First-principles data

monoclinic Mo9O26 in P2/c by r2SCAN => cell volume per atom 14.3 Å^3/atom [experimental value: volume = 13.86 Å³/atom (diffraction)]
BaCuO2(O2) in P-1, (100) facet, O termination above O and O, from the bulk band edges by r2SCAN => E_vac − E_CBM 4.21 eV
distrontium copper trioxide (Sr2CuO3) in Immm, (101) facet, Sr termination above O, from the bulk band edges by HSE06 (remark: The ionisation energy lies outside the usual range, so it may be wrong) => ionisation energy 2.63 eV
tetragonal lutetium digermanate(100), O termination above O, O and LuGeO by r2SCAN => surface energy γ 1.66 J m-2
hexagonal zinc monoselenide, neutral Zn monovacancy, Zn-rich by r2SCAN => ΔE_f 3.67 eV
PdSe in P42/mbc, N on Se's site, site 8g at 0.4 0.9 0.25 by r2SCAN with HSE06 band edges => ZPL energy for hole capture by the -1 charge state 0.66 eV, Franck-Condon shift d_FC for capture of a hole by a center of charge -1 0.07 eV, luminescence band maximum for radiative capture of a hole by the defect with charge -1 0.59 eV, FWHM at room temperature of the luminescence from hole capture by a centre of charge -1 0.14 eV
VCrB3(010) in Cmcm, Cr termination above B by r2SCAN => local moment on the chromium atoms nearest the surface 2.48 Bohr magnetons
BaCr2(P2O7)2(001) in P-1, O termination above PO by r2SCAN+U => energy of occupied surface states above the valence band maximum 0.41 eV, energy of the lowest unoccupied surface state below the CBM 1.06 eV, direction-averaged surface stress (tensile positive) 0.9 N/m
Y5In2Bi2 in Cmce, isolated Al solute atom by r2SCAN+rVV10 (remark: it replaces In) => dissolution energy at saturation 0.01 eV, change in volume on solute incorporation -4.8 Å³ per solute atom
Ba3SrTi4O12 in I4mm, O monovacancy, site 8c at 0.25 0.25 0.48 by r2SCAN with HSE06 band edges (remark: further charges may be stable; By its imaginary polar vibration the perfect crystal would distort at 0 K, and these numbers are for the undistorted form) => double donor level (+2/+1) above E_v 3.26 eV, double donor level (+2/+1) below E_c 0.07 eV
zinc-blende ZnS in F-43m, Cl on S's site by HSE06 => total magnetic moment in charge state +1 0 Bohr magnetons
C12H2AgBr2N4 in P-1 by r2SCAN+rVV10 => formation energy per atom 0.34 eV atom⁻¹